trigonal InGaPSb (P3m1) by PET-OMat-S (machine-learned potential) (remark: without LO-TO splitting) => highest phonon wavenumber at q = 0 (without LO–TO splitting) 309 cm⁻¹
PbGe (P3m1) by SCAN => cell volume per atom 31 Å^3/atom
Ba2FeNbO6 (P4/mmm), +0.8% biaxial strain in the (110) plane by DFT (PBEsol) => ε⊥ (normal to the (110) plane) -0.454 %
rhombohedral AlB3N2P2 (R3m), P = 9 GPa by DFT (PBEsol) => cell parameter a 3.000 Å, c-axis length 29.34 Å, theoretical density 3.254 g/cm³, ⟨dNN⟩ 1.770 Å, min. Al–1NN distance 1.839 Å, longest Al–X distance (X = first-shell neighbor) 1.881 Å
W by revPBE => Fermi velocity averaged over the Fermi surface 7.812 10⁵ m/s
orthorhombic BaTiO3, (100) biaxial strain, ε = +2% by DFT (PBEsol) => longest O–X distance (X = first-shell neighbor) 1.969 Å, ε⊥ (normal to the (100) plane) -1.317 %
monoclinic CaZrCd4Sb4 (P2/m), (001) biaxial strain, ε = -1.5% by DFT (PBE) => mean density of states in a window of roughly ±0.2 eV centred on EF 0.363 states/eV per atom
Al4AsSb3 (Cm) by DFT (PBEsol) => cell volume per atom 28 Å^3/atom
rhombohedral Y2InGaO6 (R3) by MACE-MPA-0+D3(BJ) (machine-learned potential) => isotropic shear modulus μ (Hill approximation) 59.71 GPa, Young's modulus (Voigt–Reuss–Hill average) 158.7 GPa, c11 262.3 GPa, c12 132.6 GPa, c13 109.0 GPa, c33 191.5 GPa
HfZr2Nb2N5 (R3m), on the lattice of HfTi2Nb2N5 by DFT (PBEsol) => mean density of states in a window of roughly ±0.2 eV centred on EF 0.317 states/eV per atom
GdEuP6 (C2/m) by PBE+U => cell volume per atom 21 Å^3/atom
hexagonal CrP (P63/mmc) by MACE-MPA-0 (machine-learned potential) => total energy with respect to the Pnma structure 446.7 meV per atom
orthorhombic MnHfSi (Cmcm) by MACE-MPA-0 (machine-learned potential) => ΔEf -0.7 eV per atom
Hf6CoBi2 (P-62m), +3% biaxial strain in the (0001) plane by LDA (VWN) => calculated energy band gap 0.0 eV
Zintl phase NaTl by r2SCAN+SOC => cell volume per atom 26 Å^3/atom; vs expt.: volume 26.19 Å³/atom (diffraction)
monoclinic ordered Sn0.5Si0.5O2 (P21), (010) biaxial strain, ε = -1% by DFT (PBEsol) => electron effective mass 0.52 m_0
tetragonal Ba2NbZrO6 (P4/mmm), (100) biaxial strain, ε = -3% by DFT (PBEsol) => c-axis length 8.037 Å, theoretical density 6.787 g/cm³, ⟨dNN⟩ 2.177 Å, min. Zr–1NN distance 2.005 Å, longest Zr–X distance (X = first-shell neighbor) 2.106 Å, ε⊥ (normal to the (100) plane) 1.894 %
hexagonal AlB3N4 (P-6m2) by PBE+D3(BJ) => calculated energy band gap 3.3 eV
orthorhombic ordered Zr0.5Ti0.5O2 (Cmmm), +1.5% uniaxial deformation along [001] by GW (G0W0 from PBE) => calculated minimum direct band gap 3.525 eV; vs expt.: unstrained Zr0.5Ti0.5O2 (alloy, Pbcn): band gap 3.65 eV (diffuse reflectance at room temperature)
cubic Na2YAuCl6 (Fm-3m), P = 4 GPa by PET-OMat-S (machine-learned potential) => cell volume per atom 27 Å^3/atom
B2NP (Pmm2), at 0.5 GPa by GFN1-xTB (tight binding) => electron effective mass 0.56 m_0
monoclinic Na2HPO4 (P21), +1% uniaxial deformation along [010] by DFT (PBEsol) => cell volume per atom 11 Å^3/atom
tetragonal SnSiTe (P4/nmm), (001) biaxial strain, ε = +2.4% by r2SCAN+rVV10 => cell volume per atom 26 Å^3/atom
SnGeSeTe, sheet by rev-vdW-DF2 (remark: doubtful) => ionization potential 4.9 eV